DFT results

quartz (silicon dioxide) (P3221), -2.4% biaxial strain parallel to (0001)
functional: PET-MAD-S 1.6 (machine-learned potential)
E_strain: 4.239 meV atom⁻¹
half-trace of the in-plane stress tensor (compression negative): -2.312 GPa

Pb3HfZrO7 (I4mm)
functional: MACE-MPA-0 (machine-learned potential)
ΔH_f: -2.37 eV atom⁻¹

CdI2-type magnesium iodide, +0.8% biaxial strain parallel to (0001)
functional: rVV10
volume per atom: 35.0 Å^3/atom
measured: unstrained MgI2 (P-3m1): volume 34.18 Å³/atom (150 K, diffraction)

ordered Sn0.5Si2Ge1.5C (Cm), -1% strain applied along the [001] axis
functional: PET-OMat-S (machine-learned potential)
E_strain: 1.050 meV atom⁻¹
tension-positive uniaxial stress: -1.936 GPa

zirconium nitride bromide (Cmmm), 6 GPa
functional: DFT (PBE)
lattice parameter a: 6.762 Å
b: 9.844 Å
lattice parameter c: 3.337 Å
calculated density: 5.537 g/cc
mean nearest-neighbour distance: 2.281 Å
mean distance between the Zr site and its first-shell neighbors: 2.107 Å

C5 Si1 (P3m1), -1.5% biaxial strain parallel to (0001)
functional: DFT (PBEsol)
remark: without LO-TO splitting
highest Γ-point phonon frequency: 1239 cm^-1

C1 N4 Nb5 (R-3m)
functional: DFT (r2SCAN)
near-Fermi-level density of states (DOS, window half-width ≈ 0.2 eV): 0.399 states/eV per atom

ordered Ba0.5Ca0.5MnO3 (P4/mmm), (001) biaxial strain, ε_∥ = +1.5%, ε_⊥ = 0
functional: DFT (PBE)
remark: not the ground state
maximum site-projected spin moment: 2.474 Bohr magnetons
E_strain: 5.820 meV atom⁻¹
half-trace of the in-plane stress tensor (compression negative): 5.106 GPa

Mo2 N1 Si1 (P4/mmm)
functional: DFT (PBE)
volume per atom: 13.1 Å^3/atom

C2 Ga1 V1 (P63mc)
functional: DFT (PBE)
remark: doubtful: it includes the strain energy of another functional's geometry
ΔH_f: 0.35 eV atom⁻¹

Ge1 Se4 W1 (P2/m)
functional: MACE-MPA-0 (machine-learned potential)
remark: doubtful: it includes the strain energy of another functional's geometry
ΔH_f: -0.19 eV atom⁻¹

trigonal tellurium, +2% strain applied along the [1-100] axis
functional: r2SCAN+D4
calculated minimum direct band gap: 0.506 eV
measured: unstrained Te (P3121): band gap 0.34 eV (bulk)

N7 Ti6 Zr1 (R-3m), -0.75% strain applied along the [1-100] axis
functional: DFT (PBE)
near-Fermi-level density of states (DOS, window half-width ≈ 0.4 eV): 0.417 states/eV per atom
E_strain: 0.717 meV atom⁻¹
tension-positive uniaxial stress: -3.036 GPa

ordered KCl0.5Br0.5 (R-3m)
functional: DFT (PBEsol)
lattice parameter a: 4.522 Å
lattice parameter c: 22.21 Å
calculated density: 2.451 g/cc
mean nearest-neighbour distance: 3.176 Å

Al2 As3 Ga1 (P3m1), -1% biaxial strain parallel to (11-20)
functional: HSE06@PBE
calculated minimum direct band gap: 1.861 eV

ordered SnS0.6Te0.4 (R-3m)
functional: vdW-DF-cx
ΔH_f: -0.51 eV atom⁻¹

In1 O7 Sc1 Si2 (C2/c)
functional: hybrid DFT (HSE06)
calculated band-gap energy: 5.46 eV

TiSn3S8 (R-3m)
functional: DFT (PBE)
remark: without LO-TO splitting
highest Γ-point phonon frequency: 315 cm^-1

Ag2H2PCl (Amm2), at 3 GPa
functional: PBE+D3(BJ)
calculated band-gap energy: 0.00 eV

As1 Mn3 Sn1 (R-3m)
functional: DFT (PBE)
remark: not the ground state
near-Fermi-level density of states (DOS, window half-width ≈ 0.4 eV): 0.761 states/eV per atom
maximum site-projected spin moment: 2.617 Bohr magnetons

N2 O1 Ti2 (Cmc21), -1% strain applied along the [100] axis
functional: HSE03
calculated minimum direct band gap: 3.089 eV

InGa3P2Sb2 (R3m)
functional: PET-MAD-S 1.6 (machine-learned potential)
bulk modulus K: 58 GPa

disilicon dinitride oxide (Cmc21), -2.4% strain applied along the [100] axis
functional: DFT-LDA
volume per atom: 11.7 Å^3/atom
measured: unstrained Si2N2O (Cmc21): volume 11.70 Å³/atom (diffraction)

Hf1 O6 Pb2 Sn1 (Pmm2)
functional: PW91
remark: doubtful: it includes the strain energy of another functional's geometry
ΔH_f: -1.97 eV atom⁻¹

ordered K0.75Na0.25CuMoN2 (I-4m2), 1.5 GPa
functional: RPBE
near-Fermi-level density of states (DOS, window half-width ≈ 0.4 eV): 0.566 states/eV per atom

cubic ruthenium(VIII) oxide
functional: rev-vdW-DF2
volume per atom: 15.3 Å^3/atom

C1 Mo1 N1 Ti2 W1 (Imm2), +1% biaxial strain parallel to (001)
functional: optB88-vdW
near-Fermi-level density of states (DOS, window half-width ≈ 0.2 eV): 0.854 states/eV per atom
E_strain: 3.499 meV atom⁻¹
half-trace of the in-plane stress tensor (compression negative): 4.015 GPa

B3 Cr1 Mn4 O10 (Cm)
functional: PBE+U
maximum site-projected spin moment: 4.640 Bohr magnetons

L10 PdPt
functional: DFT (PBE)
lowest optical-branch frequency at the BZ center (negative for an imaginary mode): 134.0 cm^-1

Ge3 Pb7 Sn4 (R3m), 1.5 GPa
functional: DFT (PBEsol)
near-Fermi-level density of states (DOS, window half-width ≈ 0.4 eV): 0.223 states/eV per atom

Ge4SSe3 (Cc)
functional: DFT-LDA
hole effective mass (harmonic mean over directions): 1.609 m₀

Nb2 Pd3 S8 (Pbam), at the lattice parameters of Pd3Nb2Se8
functional: optB88-vdW
remark: doubtful: a control may not isolate what it is meant to, or may not be quite as described
electron band mass: 0.84 m₀